Computed values

DFT (PBEsol) gives Ag5Cl3I2 (space group Immm) (+2% biaxial strain in the (001) plane) (remark: doubtful) a harmonic mean of the directional hole effective masses of 0.578 m_e. DFT (LDA) predicts that Cd5HgSe3Te3 (space group Cm) (+1% uniaxial strain along [100], other dimensions held) has a total energy per atom referenced to zero strain of 0.661 meV per atom and a longitudinal stress in uniaxial tension (+) or compression (−) of 0.707 GPa. DFT (PBEsol) predicts that TiSnSi2O8 (space group Immm) has a calculated band-gap energy of 1.86 eV. MACE-MPA-0 (machine-learned potential) gives Al1 C6 Ta8 Zr1 (space group P-6m2) (remark: without LO-TO splitting) a highest phonon wavenumber at q = 0 (without LO–TO splitting) of 628 cm-1. r2SCAN+rVV10 gives LaScO3 (lanthanum scandate) (space group P3m1) a harmonic mean of the directional hole effective masses of 1.984 m_e. DFT (PBE) predicts that C2 Co7 Sm3 (space group P63/mmc) has a V/N of 13.2 Å³ per atom. MACE-MPA-0 (machine-learned potential) predicts that Ag3 In3 Ni4 (space group P2/m) has a lowest ω_opt(Γ) (< 0 if imaginary) of 29.26 cm-1. DFT (PBE) gives Ca2 Cu1 O4 Sb1 (space group P4/mmm) (pressurized to 20 GPa) a V/N of 11.8 Å³ per atom. PET-OMat-S (machine-learned potential) predicts that ReW2O9 (space group P-3m1) (-3% uniaxial strain along [11-20]) has a V/N of 14.0 Å³ per atom. WC predicts that Sr2ScNbO6 (space group I4/m) (+3% uniaxial strain along [100]) (remark: doubtful: the result may have an error that comes from the set-up or the analysis) has an electron band mass of 0.73 m_e. PET-OMat-S (machine-learned potential) predicts that ordered Ga0.5In0.5Sb (space group P3m1) ((0001) biaxial strain, ε = +1%) has a total energy per atom referenced to zero strain of 1.919 meV per atom and a mean in-plane normal stress in the tension-positive convention of 0.876 GPa. In the lab, unstrained SrTiO3 (cubic perovskite, Pm-3m) shows a highest zone-centre phonon of 546 cm⁻¹ (earlier experimental reports). PET-OMAD-S (machine-learned potential) predicts that cubic STO ((110) biaxial strain, ε = +1.6%) (remark: without LO-TO splitting) has a highest phonon wavenumber at q = 0 (without LO–TO splitting) of 514 cm-1. DFT (PBEsol) predicts that N2 Ru1 Ta1 (space group P-6) has an a of 5.118 angstrom, a c-axis length of 5.718 angstrom, a crystal density of 11.91 g/cc and an average distance from each atom to its closest neighbor of 2.023 angstrom. rev-vdW-DF2 gives Cd1 Pb1 Se2 (space group P-6m2) a calculated band-gap energy of 0.00 eV. DFT (PBEsol) gives As1 Nb1 P1 Ta1 (space group Cm) (uniaxial [010] strain of +1.5%) a V/N of 16.4 Å³ per atom. DFT (PBE) gives TaNbSe8 (space group P422) (-1.5% biaxial strain in the (001) plane) an out-of-plane strain normal to (001) of 0.348 %.